First-principles data

crystal	space group	system	theory	remark	result	experiment
SrAg2Si2	I4/mmm, No. 139	(100) surface, 4.4 Å film	DFT-PBE	-	mean nearest-neighbor separation 2.587 Å; slab thickness between the outermost nuclei 2.241 Å; minimum nearest-neighbour distance 2.326 Å	-
SnSi2Ge3	P3m1, No. 156	neutral hydrogen at an interstitial site (H_i), 48-atom cell	DFT (r2SCAN)	-	largest atomic shift in the host crystal 0.626 Å	-
Ti2HfCN2	I4/mmm	(110) surface, 6.6 Å film	DFT-PBEsol	-	surface energy per unit area 1.43 J m⁻²	-
wurtzite ZnS	P63mc, No. 186	(10-10) surface, 13.3 Å film	DFT (r2SCAN)	-	electron affinity 3.60 eV	ZnS (cubic, F-43m): electron affinity = 3.9 eV (298 K)
Ga2NP	R3m, No. 160	(11-20) surface, 7.0 Å film	PBE+D4	doubtful: it includes the strain energy of another functional's geometry	surface energy per unit area 0.81 J m⁻²	-
ordered WTe1.25Se0.75	-	two-dimensional structure	DFT-PBE	doubtful	electron affinity 3.35 eV	-
MgZnO2	Pmc21	(010) surface, 16.8 Å film	HSE06@PBE	-	electron affinity 3.19 eV	-
TiGe2O6	C2/c, No. 15	(001) surface, 10.5 Å film	DFT-PBEsol	-	mean nearest-neighbor separation 1.784 Å; slab thickness between the outermost nuclei 10.02 Å; minimum nearest-neighbour distance 1.735 Å	-
MnSi2	I4/mcm, No. 140	-	MACE-MPA-0 (machine-learned potential)	-	cell volume per atom 12.7 Å3/atom	-
AlB2P2As	P3m1, No. 156	(11-20) surface, 8.3 Å film	DFT-PBEsol	-	electron affinity 4.72 eV	-
CoAg	P-6m2, No. 187	-	MACE-MPA-0 (machine-learned potential)	-	B_0 135 GPa	-
hexagonal La2O3	-	-	HSE06@PBE	-	computed largest gap near E_F 5.623 eV; computed ε(lowest unoccupied) − ε(highest occupied) 5.623 eV	band gap = 5.8 eV (hexagonal)
ordered Ge0.25Si0.75	R3m, No. 160	(11-20) surface, 3.9 Å film, hydrogen-capped	HSE06@PBE	-	computed bandgap energy 2.84 eV	-
InAl2PAs2	I-4m2, No. 119	-	DFT-PBEsol	doubtful	ε(0) 12.9	-
Sc5AlN6	C2/m, No. 12	-	DFT-PBE	-	E_f -1.73 eV per atom	-
TiVSiGe	Pm, No. 6	gallium substituting for germanium (Ga_Ge), under -0.8% of biaxial strain in the (010) plane (on the ordered crystal's own axes), 1 in 6	DFT (r2SCAN)	-	mean density of states in a window of roughly ±0.4 eV centred on E_F 0.615 states/eV per atom	-
orthorhombic Ni2Si	-	(001) surface, 3.5 Å film	DFT-PBEsol	doubtful	mean density of states in a window of roughly ±0.2 eV centred on E_F 0.395 states/eV per atom	-
ordered W0.5Mo0.5Te2	-	two-dimensional structure	DFT-PBEsol	-	unit-cell parameter a 3.422 Å; cell length b 6.262 Å; mean nearest-neighbor separation 2.724 Å; thickness between the outermost atoms 4.139 Å; Te–neighbour distance averaged over the 3 closest atoms 2.747 Å	-
NbW	Cmmm, No. 65	(010) surface, 9.1 Å film	DFT-PBE	-	surface energy per unit area 2.62 J m⁻²	-
Mg2CdZnO4	P3m1, No. 156	chlorine substituting for oxygen (ClO) (next to 1 Mg and 3 Zn), 25% Cl	PBE0	-	computed largest gap near E_F 1.213 eV; computed ε(lowest unoccupied) − ε(highest occupied) 0.000 eV	-
BaNbO3	Pm-3m	-	SCAN	doubtful: it includes the strain energy of another functional's geometry	E_f -3.19 eV per atom	-
Zr2Sn2S4Te3Se	-	two-dimensional structure	DFT-PBEsol	-	E_f -0.74 eV per atom	-
CuInSSe	Pmm2, No. 25	neutral indium vacancy (VIn), 32-atom cell	MS2	-	computed largest gap near E_F 0.380 eV; computed ε(lowest unoccupied) − ε(highest occupied) 0.000 eV	undoped CuInSSe (I-42d): band gap = 1.25 eV (powder, diffuse reflectance)
W2MoSi6	Fmmm, No. 69	neutral silicon vacancy (VSi) (next to 1 Mo, 5 Si and 4 W), 27-atom cell	DFT-PBE	-	average outward relaxation of the first-neighbor shell around the defect -0.008 Å; largest atomic shift in the host crystal 0.125 Å	-